At the PBEsol level, Nb3V2N5 (I4/mmm) (under biaxial strain of -0.5% in the (001) plane) shows an a-axis lattice constant of 3.012 Å, a c-axis lattice parameter of 21.44 Å, a density of 7.694 g/cm3, an average nearest-neighbour interatomic distance of 2.100 Å, a distance from niobium to the closest atom in its first coordination shell of 2.130 Å and a longest Nb bond length in the first coordination shell of 2.259 Å. At the PBEsol level, Cs2ScAgCl6 (I4/mmm) shows an a-axis lattice constant of 7.297 Å, a c-axis lattice parameter of 10.32 Å, a density of 3.816 g/cm3 and an average nearest-neighbour interatomic distance of 2.733 Å. In experiments on Ca2Si (Pnma), a = 7.691, b = 4.817, c = 9.048 Å (powder, diffraction, on the paper's own axes) and the density is 2.17 g/cm³ (PbCl2 type). At the PBEsol level, orthorhombic Ca2Si (Pnma) shows an a-axis lattice constant of 7.464 Å, a b lattice parameter of 4.790 Å, a c-axis lattice parameter of 8.941 Å, a density of 2.249 g/cm3, an average nearest-neighbour interatomic distance of 3.000 Å and a distance from calcium to the closest atom in its first coordination shell of 2.957 Å. According to PBE, Cd2TeSe (P-4m2) has an a-axis lattice constant of 4.524 Å, a c-axis lattice parameter of 6.377 Å, a density of 5.489 g/cm3, an average nearest-neighbour interatomic distance of 2.738 Å, a distance from tellurium to the closest atom in its first coordination shell of 2.829 Å and a longest Te bond length in the first coordination shell of 2.829 Å. In experiments on TiPd3 (Pm-3m), a = 3.82 Å (diffraction). According to PBEsol, L12 TiPd3 has an a-axis lattice constant of 3.869 Å, a density of 10.53 g/cm3 and an average nearest-neighbour interatomic distance of 2.736 Å. At the PBE level, HfWV2O8 (Cmmm) (without spin polarization) shows an a-axis lattice constant of 6.668 Å, a b lattice parameter of 6.702 Å, a c-axis lattice parameter of 5.945 Å, a density of 7.402 g/cm3 and an average nearest-neighbour interatomic distance of 1.977 Å. According to PBE, In5PAs2Sb2 (R3m) (under biaxial strain of -1% in the (0001) plane) has an a-axis lattice constant of 4.425 Å, a c-axis lattice parameter of 55.19 Å, a density of 5.315 g/cm3, an average nearest-neighbour interatomic distance of 2.694 Å, a distance from phosphorus to the closest atom in its first coordination shell of 2.578 Å and a longest P bond length in the first coordination shell of 2.665 Å. According to PBEsol, VCoB2 (I-4m2) has an a-axis lattice constant of 2.956 Å, a c-axis lattice parameter of 15.07 Å, a density of 6.633 g/cm3, an average nearest-neighbour interatomic distance of 1.958 Å, a distance from cobalt to the closest atom in its first coordination shell of 2.040 Å and a longest Co bond length in the first coordination shell of 2.136 Å. According to PBE, InAl3As4 (R3m) (under biaxial strain of +1.6% in the (0001) plane) has an a-axis lattice constant of 4.197 Å, a c-axis lattice parameter of 40.22 Å, a density of 4.023 g/cm3, an average nearest-neighbour interatomic distance of 2.506 Å, a distance from indium to the closest atom in its first coordination shell of 2.619 Å and a longest In bond length in the first coordination shell of 2.674 Å. According to PBE, PtNiSi2 (Pmn21) (+0.8% biaxial strain in the (100) plane) has an a-axis lattice constant of 3.489 Å, a b lattice parameter of 5.446 Å, a c-axis lattice parameter of 5.883 Å, a density of 9.209 g/cm3, an average nearest-neighbour interatomic distance of 2.370 Å and a distance from nickel to the closest atom in its first coordination shell of 2.373 Å. According to PBE, Sr2HfZrO6 (Amm2) (at 4 GPa) has an a-axis lattice constant of 8.244 Å, a b lattice parameter of 5.828 Å, a c-axis lattice parameter of 5.844 Å, a density of 6.399 g/cm3, an average nearest-neighbour interatomic distance of 2.183 Å and a distance from zirconium to the closest atom in its first coordination shell of 2.038 Å. At the PBE level, HfZrSnS6 (P3m1) shows an a-axis lattice constant of 4.474 Å, a c-axis lattice parameter of 11.33 Å, a density of 4.909 g/cm3, an average nearest-neighbour interatomic distance of 2.639 Å, a distance from tin to the closest atom in its first coordination shell of 2.888 Å and a longest Sn bond length in the first coordination shell of 2.891 Å. At the PBE+U level, K6MnO4 (P63mc) shows an a-axis lattice constant of 8.688 Å and a c-axis lattice parameter of 6.693 Å. According to PBE+U, RbV3O6F (R-3) has an a-axis lattice constant of 9.231 Å and a c-axis lattice parameter of 10.77 Å. According to r²SCAN, a freestanding sheet of WReS4 (+2% uniaxial strain along the shortest lattice vector) has an a-axis lattice constant of 3.302 Å, a b lattice parameter of 5.479 Å, an average nearest-neighbour interatomic distance of 2.389 Å, a thickness t measured between outermost atomic centres of 3.105 Å, a distance from rhenium to the closest atom in its first coordination shell of 2.370 Å and a longest Re bond length in the first coordination shell of 2.405 Å. According to PBE, Ru2CoNiSi8 (R3m) (at 4 GPa) has an a-axis lattice constant of 3.799 Å, a c-axis lattice parameter of 39.65 Å, a density of 5.474 g/cm3, an average nearest-neighbour interatomic distance of 2.348 Å, a distance from ruthenium to the closest atom in its first coordination shell of 2.382 Å and a longest Ru bond length in the first coordination shell of 2.490 Å. At the LDA level, BaSrHf2O6 (Amm2) (-1% biaxial strain in the (001) plane) shows an a-axis lattice constant of 8.097 Å, a b lattice parameter of 5.726 Å, a c-axis lattice parameter of 5.825 Å, a density of 8.335 g/cm3, an average nearest-neighbour interatomic distance of 2.191 Å and a distance from strontium to the closest atom in its first coordination shell of 2.834 Å. Experimentally, FeAsS (P21/c) has a = 5.761, b = 5.684, c = 5.767 Å (single crystal, 298 K, single-crystal X-ray diffraction, on the paper's own axes) and a density of 6 g/cm³ (arsenopyrite, given as specific gravity). At the LDA level, arsenopyrite (FeAsS) shows an a-axis lattice constant of 5.630 Å, a b lattice parameter of 5.560 Å, a c-axis lattice parameter of 5.654 Å, a density of 6.604 g/cm3, an average nearest-neighbour interatomic distance of 2.211 Å and a ∠(a, c) of the conventional cell of 112.3 °. According to PBEsol, GeSi4 (R3m) (+0.75% biaxial strain in the (0001) plane) has an a-axis lattice constant of 3.902 Å, a c-axis lattice parameter of 47.24 Å, a density of 2.959 g/cm3, an average nearest-neighbour interatomic distance of 2.365 Å, a distance from silicon to the closest atom in its first coordination shell of 2.349 Å and a longest Si bond length in the first coordination shell of 2.402 Å. At the PBE+U level, Li2FeO2F (P-3m1) shows an a-axis lattice constant of 2.961 Å and a c-axis lattice parameter of 14.44 Å. In the lab, HgF2 (Fm-3m) at ambient pressure shows a = 5.537 Å. At the PBEsol level, HgF2 (Fm-3m) (at 10 GPa) shows an a-axis lattice constant of 5.403 Å, a density of 10.05 g/cm3, an average nearest-neighbour interatomic distance of 2.340 Å, a distance from fluorine to the closest atom in its first coordination shell of 2.340 Å, a longest F bond length in the first coordination shell of 2.340 Å and a volume change of -7.640 %. According to LDA, NbNiSi (F-43m) (at 4.5 GPa) has an a-axis lattice constant of 5.529 Å, a density of 7.063 g/cm3, an average nearest-neighbour interatomic distance of 2.394 Å, a distance from niobium to the closest atom in its first coordination shell of 2.394 Å, a longest Nb bond length in the first coordination shell of 2.394 Å and a volume change of -2.101 %. At the PBE level, InAlAsSb (Pmm2) (under biaxial strain of +1.5% in the (100) plane) shows an a-axis lattice constant of 4.317 Å, a b lattice parameter of 4.442 Å, a c-axis lattice parameter of 12.50 Å, a density of 4.688 g/cm3, an average nearest-neighbour interatomic distance of 2.657 Å and a distance from arsenic to the closest atom in its first coordination shell of 2.543 Å. At the PBE+U level, Li3MnFe2O6 (C2/m) shows an a-axis lattice constant of 12.81 Å, a b lattice parameter of 3.019 Å, a c-axis lattice parameter of 6.024 Å and a ∠(a, c) of the conventional cell of 103.9 °.